First-principles data

* AuNi2Sn3 in P63/mmc: WC computed E_gap 0.00 eV
* TiSnO3 in R-3c: optB88-vdW computed E_gap 0.78 eV; vs experiment: TiSnO3 (R-3): band gap 1.82 eV (powder, diffuse reflectance)
* BaSbAs2 in C2/m, 2 GPa: DFT (r2SCAN) computed E_gap 0.00 eV
* B2SbAs in Cm: GW (G0W0@r²SCAN) computed E_gap 1.30 eV
* SnPb2STeSe in Cm: r²SCANh computed E_gap 0.99 eV
* SnPb3Se4 in C2/m, 2 GPa: hybrid DFT (HSE06) computed E_gap 0.32 eV
* Mn7LaO12 in Im-3, 6 GPa: hybrid DFT (HSE06) computed E_gap 0.00 eV
* CoRu5Nb2Ta2 in Cm, Cm atomic arrangement with 80% mixed pairs: DFT (r2SCAN) computed E_gap 0.00 eV
* BiS2 in C2/m: rev-vdW-DF2 computed E_gap 0.90 eV; vs experiment: BiS2 (monoclinic high-pressure phase, C2/m): band gap 1.1 eV (powder, UV-Vis-NIR spectroscopy)
* Ba2Pb4HfO8 in I4/mmm, at 3 GPa: hybrid DFT (HSE06) computed E_gap 1.76 eV
* LaAsO4 in I4_1/amd, using the LaVO4 cell parameters: hybrid DFT (HSE06) computed E_gap 6.08 eV
* Al2CoSO8 in Cmmm, (001)-plane biaxial strain: +1.6%: DFT (r2SCAN) computed E_gap 0.19 eV